When Y2CoZnC (yttrium cobalt zinc carbide) (P4/mmm, no. 123) is calculated with PET-OMat-S (machine-learned potential), the heat of formation is -0.41 eV per atom.

We ran rVV10 on ZrSnPtS6 (zirconium tin platinum sulfide) (Cm, no. 8) and found that its bulk elastic modulus is 39 GPa.

We ran BEEF-vdW on paramontroseite VO2 (strained +1.8% in shear between [001] and [100]) and found that its D(E) averaged from about 0.4 eV below to about 0.4 eV above EF is 0.533 states/eV per atom, its spin polarization near the Fermi level is 96.91 %, its maximum site-projected spin moment is 1.069 μ_B, its strain energy per atom is 0.510 meV per atom and its shear stress τ is 0.822 GPa.

We ran DFT-PBEsol on CaMgSi2Al (I-4m2) and found that its lowest zone-center optical phonon frequency (negative if imaginary) is 149.2 cm-1, its e-ph resistivity at room temperature (I ∥ ab) is 31.70 μΩ·cm, its c-axis electron-phonon resistivity at room temperature is 12.38 μΩ·cm, its electron-phonon coupling strength λ is 0.481 and its electron mean free path λ (300 K) is 7.208 nm.

We ran DFT-r2SCAN on Sn2Ge5C (Cmm2, no. 35) and found that its density ρ is 5.678 g/cm3, its ⟨dNN⟩ is 2.297 Å, its lattice parameter a is 7.903 Å, its lattice parameter b is 7.999 Å, its c is 5.668 Å and its average Ge nearest-neighbor distance is 2.334 Å.

When MoPtCu intermetallic (P-6m2, no. 187) is calculated with DFT-r2SCAN, the D(E) averaged from about 0.2 eV below to about 0.2 eV above EF is 0.418 states/eV per atom, the Fermi velocity averaged over the Fermi surface is 5.109 10⁵ m/s, the direction-averaged Drude plasma frequency is 5.015 eV, the basal-plane Drude plasma energy ħω_p is 3.727 eV, the c-axis unscreened plasma energy is 6.903 eV and the ρ0λ averaged over transport directions is 12.54 10⁻¹⁶ Ω m².

We ran DFT-r2SCAN on MgScIrGe (magnesium scandium iridium germanide) (F-43m, no. 216) (remark: without LO-TO splitting) and found that its highest optical phonon frequency at Γ is 324 cm-1.

When ordered HfS1.25Te0.75 (Pm, no. 6) (uniaxial [100] strain of -0.8%) is calculated with HSE06+D3(BJ), the strain energy per atom is 0.576 meV per atom and the uniaxial stress (tension positive) is -0.933 GPa.

We ran DFT-PBEsol on CaMgAu2Si (calcium magnesium gold silicide) (I-4m2, no. 119) and found that its lowest zone-center optical phonon frequency (negative if imaginary) is 52.92 cm-1, its e-ph resistivity at room temperature (I ∥ ab) is 26.13 μΩ·cm, its c-axis electron-phonon resistivity at room temperature is 29.49 μΩ·cm, its electron-phonon coupling strength λ is 0.644 and its electron mean free path λ (300 K) is 4.710 nm.

When WNi3 intermetallic (Pm-3n, no. 223) is calculated with r2SCAN+rVV10, the heat of formation is -0.02 eV per atom.

We ran SCAN on K2AuCuTe2 (potassium gold copper telluride) (P-6m2, no. 187) (remark: doubtful: it includes the strain energy of another functional's geometry) and found that its heat of formation is -0.73 eV per atom.

We ran rigid-ion Morse (force field) on Mg3Zn2O5 (R-3m) (+1.6% biaxial strain in the (0001) plane, other dimensions held) and found that its strain energy per atom is 6.081 meV per atom and its mean in-plane stress (negative in compression) is 6.277 GPa.

When InGa4As2Sb3 (Imm2, no. 44) (-1% (001) biaxial strain) is calculated with DFT-PBEsol, the lowest zone-center optical phonon frequency (negative if imaginary) is 38.15 cm-1.

When Hf2Ru intermetallic (P-3m1, no. 164) is calculated with DFT-PBEsol, the lowest zone-center optical phonon frequency (negative if imaginary) is 92.09 cm-1.

When Nb2TiMo4 intermetallic (R3m, no. 160) is calculated with DFT-HSE06, the D(E) averaged from about 0.2 eV below to about 0.2 eV above EF is 0.690 states/eV per atom.

When SrCa5Ga4As8 (strontium calcium gallium arsenide) (C2, no. 5) is calculated with DFT-PBEsol (remark: doubtful), the mean clamped-ion dielectric constant is 11.85 and the static refractive index n(0) averaged over directions is 3.443.

We ran DFT-PBEsol on Sc2InGa2N5 (scandium indium gallium nitride) (C2/m, no. 12) and found that its lowest zone-center optical phonon frequency (negative if imaginary) is 81.52 cm-1, its mean clamped-ion dielectric constant is 9.195 and its static refractive index n(0) averaged over directions is 3.032.

When ZnTa2O6 (Pbcn) is measured, the volume is 11.32 Å³/atom (diffraction). When ZnTa2O6 (Imm2) is calculated with DFT-HSE06, the V/N is 12.1 Å³ per atom.

When Cr3Co4Zn (R-3m) is calculated with MACE-MPA-0 (machine-learned potential) (remark: without LO-TO splitting), the highest optical phonon frequency at Γ is 230 cm-1.

When Co2AgAl (P3m1) is calculated with AM05, the calculated energy band gap is 0.00 eV.

In experiments on unstrained BaZrO3 (Pm-3m), the band gap is 5.02 eV (powder, diffuse reflectance). When cubic BaZrO3 (Pm-3m, no. 221) (uniaxial [001] strain of +1%) is calculated with QSGW, the calculated energy band gap is 5.57 eV.

When D03 Fe3Ga (strained +4.5% in shear between [001] and [110]) is calculated with PBEsol+DMFT, the maximum dynamically screened moment of a d shell in the paramagnetic state is 2.345 μ_B and the largest instantaneous d-shell magnetic moment is 2.626 μ_B.

We ran DFT-r2SCAN on HfMoSn2S8 (hafnium molybdenum tin sulfide) (C2/m, no. 12) (pressure: 1 GPa) and found that its calculated energy band gap is 0.00 eV.

When LaPtAsO6 (P312, no. 149) (in the unit cell of LaPtSbO6) is calculated with DFT-PBEsol (remark: without LO-TO splitting), the highest optical phonon frequency at Γ is 652 cm-1.